First-principles data

Task: estimate the DFT (PBE) result for Si-site Al (site 1 of 2) in O$_8$ScSi$_2$Ta (space group I$\bar{4}$m2) (25% Al substitution).
Answer: lattice parameter a 6.568 Å, cell parameter along the c axis 6.036 Å, mean distance between the dopant and its 4 nearest neighbours 1.751 Å and lattice volume change on a per-atom basis 1.891 %

Task: estimate the DFT-LDA result for Al$_9$NbTa$_2$ (space group C2/m).
Answer: lattice parameter a 9.291 Å, cell length b 3.801 Å, cell parameter along the c axis 11.39 Å, density 6.304 g/cm3, average nearest-neighbor distance 2.687 Å and conventional unit-cell parameter β 114.0 °

Task: estimate the DFT (PBEsol) result for O substituting for As (site 4 of 4) in Ga5AlAs6 (space group R3) (1 in 12).
Answer: lattice parameter a 6.882 Å, cell parameter along the c axis 19.35 Å, mean distance between the dopant and its 4 nearest neighbours 2.204 Å and lattice volume change on a per-atom basis -3.530 %

Q: What does DFT (r2SCAN) give for Al-site Ga in AlO$_3$Sc (space group R3c) (substitution level 1/8)?
A: The lattice parameter a is 5.090 Å, the cell parameter along the c axis is 13.23 Å, the mean distance between the dopant and its 6 nearest neighbours is 1.987 Å and the lattice volume change on a per-atom basis is 1.284 %.

Q: What does PBE+D3(BJ) give for S$_2$Se$_4$Sn$_3$ (space group C2/m)?
A: The lattice parameter a is 19.62 Å, the cell length b is 3.788 Å, the cell parameter along the c axis is 5.955 Å, the density is 5.524 g/cm3, the average nearest-neighbor distance is 2.653 Å and the conventional unit-cell parameter β is 90.00 °.

Task: estimate the DFT (PBEsol) result for rock-salt YSb (space group Fm-3m).
Answer: lattice parameter a 6.114 Å, density 6.122 g/cm3, average nearest-neighbor distance 3.057 Å and shortest interatomic contact 3.057 Å
Measurements on YSb (Fm-3m) find a = 6.163 Å (rock salt, powder XRD refinement) and a density of 5.97 g/cm³ (298 K).

Task: estimate the DFT (PBE) result for CaZn2Sb2 (space group P-3m1).
Answer: lattice parameter a 4.491 Å, cell parameter along the c axis 7.475 Å, density 5.270 g/cm3, average nearest-neighbor distance 2.821 Å and shortest interatomic contact 2.719 Å
As measured, CaZn2Sb2 (P-3m1) has a = 4.434, c = 7.449 Å (trigonal CaAl2Si2 type, 173 K, single crystal x-ray diffraction).

Task: estimate the PBE+D3(BJ) result for orthorhombic As.
Answer: lattice parameter a 3.746 Å, cell length b 10.85 Å and cell parameter along the c axis 4.267 Å
In the lab, it shows a = 3.63, b = 10.96, c = 4.45 Å (diffraction, on the paper's own axes).